Simulation summary

HSE06 gives tetragonal TaCr$_7$ in I4/mmm, no. 139 a lowest optical phonon at the zone centre (negative if imaginary) of 150.3 cm⁻¹.
r2SCAN gives orthorhombic Al$_3$BP$_3$As in Pmm2, no. 25 a longest distance from As to its first shell of neighbours of 2.402 Å.
GAM predicts that Rh3Cu6InSn2 in C2/m has a density of states within about 0.4 eV of the Fermi level of 0.412 states/eV per atom.
rVV10 predicts that hexagonal SnO in P6$_3$mc, no. 186 has a lowest optical phonon at the zone centre (negative if imaginary) of 42.87 cm⁻¹.
PBEsol+D3 predicts that Cs2NaLuCl6 double perovskite in Fm-3m (remark: doubtful: it includes the strain energy of another functional's geometry) has a formation energy of -2.32 eV/atom. Measurements on Cs2NaLuCl6 (Fm-3m) find a formation enthalpy of -2390 kJ/mol (ideal cryolite (elpasolite), cubic, single crystal, 298 K, solution calorimetry with thermochemical cycle).
r2SCAN predicts that trigonal In$_3$Ga$_2$AlP$_6$ in P3m1, no. 156 has a mean electron effective mass of 0.20 m_e.
PBEsol on HSE06 bands with spin–orbit coupling gives ScGaAlN3 in P3m1 (+1.5% biaxial strain in the (0001) plane) an electron mobility at 300 K (mean over directions) of 188.8 cm²/(V s), an electron mobility at 300 K (in the strained plane, on average) of 192.2 cm²/(V s), an electron mobility at 300 K (normal to the strained plane) of 182.0 cm²/(V s), a hole mobility at 300 K (mean over directions) of 99.63 cm²/(V s), a hole mobility at 300 K (in the strained plane, on average) of 32.23 cm²/(V s) and a hole mobility at 300 K (normal to the strained plane) of 234.4 cm²/(V s).
HSE06 predicts that rhombohedral Ta$_2$Mn$_3$Be in R-3m, no. 166 has an elastic constant C33 of 390.2 GPa, an elastic constant C44 of 72.13 GPa, a Poisson's ratio (Hill average) of 0.356, a longitudinal speed of sound in a polycrystal of 5.542 km/s, a transverse speed of sound in a polycrystal of 2.618 km/s and an elastic Debye temperature of 379.7 K.
BEEF-vdW predicts that hexagonal ScPtGa in P6$_3$/mmc, no. 194 (in the unit cell of TiPtGa) has a lowest optical phonon at the zone centre (negative if imaginary) of 86.89 cm⁻¹.
vdW-DF3-opt1 gives trigonal BaMgO$_2$ in P3$_1$21, no. 152 a volume of 16.9 Å³/atom.
LDA predicts that alpha-quartz SiO2 in P3221 has a mean electronic relative permittivity of 2.490, a long-wavelength refractive index (mean over directions) of 1.578 and a birefringence (extraordinary less ordinary index) of 0.010. Experimentally, it has an electronic permittivity of 2.4 (α-quartz), a refractive index of 1.555 (quartz, average index) and a size of the birefringence of 0.009 (quartz, amethyst quartz).
PET-OMat-S (machine-learned potential) predicts that hcp Co in P6$_3$/mmc, no. 194 (+4.5% [1-100]/[0001] shear strain) has a lowest optical phonon at the zone centre (negative if imaginary) of 147.4 cm⁻¹.
RPA@r2SCAN gives hexagonal Hf$_6$SeS$_5$ in P-62m, no. 189 an energy of mixing from HfSe and HfS in the P63/mmc structure of 14.59 meV/atom.
LDA gives rock-salt CaO in Fm-3m a volume of 13.0 Å³/atom. In experiments on CaO (Fm-3m), the volume is 13.92 Å³/atom (298 K, diffraction).
SevenNet-0 (machine-learned potential) predicts that Hg5SSeTe3 in Cm has a formation energy of -0.17 eV/atom.
r2SCAN predicts that wurtzite InAs in P63mc (-4.5% biaxial strain in the (0001) plane) has an energy relative to the unstrained cell of 49.08 meV/atom and a mean in-plane stress, positive in tension of -6.464 GPa.
TPSS gives trigonal SnSi$_{11}$ in P3m1, no. 156 (remark: doubtful: it includes the strain energy of another functional's geometry) a formation energy of 0.08 eV/atom.
GW (G0W0@r2SCAN) predicts that HfSeS in P3m1 has a computed band gap of 1.71 eV.
PET-OMAD-S (machine-learned potential) gives BaPdZn2 in R-3m (+2.4% biaxial strain in the (0001) plane) (remark: without LO-TO splitting) a highest zone-center phonon frequency of 157 cm-1.
LDA gives rhombohedral BaZn$_3$Si in R3m, no. 160 a density of states within about 0.2 eV of the Fermi level of 0.466 states/eV per atom.
HISS gives A15 V3Pt in Pm-3n (+0.75% uniaxial strain along [110]) a volume of 13.5 Å³/atom. In the lab, unstrained V3Pt (Pm-3n) shows a volume of 13.95 Å³/atom (diffraction).
r2SCAN+SOC gives Pt2Si in I4/mmm (+2% uniaxial strain along [001]) a volume of 15.5 Å³/atom. As measured, unstrained Pt2Si (I4/mmm) has a volume of 15.49 Å³/atom (diffraction).
HSE06 gives CaMgLaAg in F-43m a computed band gap of 0.00 eV.
PBEsol gives orthorhombic Sr$_4$Li$_3$AgAs$_4$ in Imm2, no. 44 a bulk modulus of 46 GPa.
PBEsol+DMFT gives orthorhombic ZrNbAl$_2$Ga$_2$ in Imm2, no. 44 a largest lasting moment of a d shell in the paramagnet of 0.057 μB, a largest instantaneous moment of a d shell of 1.738 μB and a mass enhancement of the quasiparticles of 1.042.
MS2 predicts that VTaAl6 in P4/mmm (remark: doubtful: it includes the strain energy of another functional's geometry) has a formation energy of -0.31 eV/atom.
r2SCAN predicts that orthorhombic GeSiO$_4$ in Cmmm, no. 65 has a bulk modulus of 281 GPa.
HSE06 gives trigonal ZrVMo in P3m1, no. 156 (remark: without LO-TO splitting) a highest zone-center phonon frequency of 252 cm-1.
r2SCAN predicts that orthorhombic Sc$_2$Ni$_4$BCSi$_2$ in Amm2, no. 38 has a formation energy of -0.56 eV/atom.
PBEsol gives trigonal RbLiZrF$_6$ in P312, no. 149 (remark: without LO-TO splitting) a highest zone-center phonon frequency of 568 cm-1.
r2SCAN predicts that monoclinic CsRbBr$_4$ in C2/m, no. 12 (remark: doubtful) has a hole mass (harmonic mean over directions) of 1.160 m_e.
GFN1-xTB (tight binding) predicts that B2PN in I-42d has a bulk modulus of 243 GPa.